Simulation summary

derived from AMSET without the carriers' screening of phonons (r2SCAN's bands fitted to HSE06's, with spin-orbit coupling), and from the phonons' Boltzmann equation (r2SCAN) predicts that kesterite Ag2ZnGeS4 [I-4] has a peak figure of merit with holes at 600 K for the lattice scaled from 300 K of 1.048.
Eliashberg theory (on r2SCAN's linear response, with PBEsol's spin-orbit correction) gives Ta₂Os₆B [Fm3̄m] a Sommerfeld coefficient γ in r2SCAN, with any correction for spin-orbit coupling of 10.52 mJ/(mol K²), a superconducting temperature by anisotropic Eliashberg theory in r2SCAN, with any correction for spin-orbit coupling of 0.2 K, an electron-phonon coupling λ in r2SCAN, with any correction for spin-orbit coupling of 0.32, a superconducting temperature by isotropic Eliashberg theory in r2SCAN, with any correction for spin-orbit coupling of 0.0 K, a product of λ and the phonons' mean square energy of 274 meV² and a logarithmic mean energy of the phonons that couple in r2SCAN, with any correction for spin-orbit coupling of 18.7 meV.
DFT-r2SCAN gives Sr2YNbO6 [P21/c] a lattice thermal conductivity in its best direction at 300 K by the Boltzmann equation in r2SCAN of 3.03 W/(m K).
perturbation theory (r2SCAN) gives CdGeAsP [I2₁2₁2₁] an electronic permittivity, as AMSET was given it of 12.4.
DFT-r2SCAN gives AgZn2AlSe4 [I-42m] an energy of formation of -0.8 eV/atom.
DFT-HSE06 gives Ca₃Al₂O₆ [R3̄] a volume of 14 Å³/atom. Measurements on Ca3Al2O6 (Pm-3m) find a volume of 13.43 Å³/atom (diffraction).
r2SCAN+rVV10 gives InSe [P6₃mc] a net moment of 0.0 μB/atom.
r2SCAN, for the best-conducting or the mean polarisation predicts that FeSn₂ [I4/mcm] (remark: above a zero of ε1 at 0.34 eV that is too damped to count) has an energy of the lowest plasmon for the best-conducting or the mean polarisation of 15.12 eV.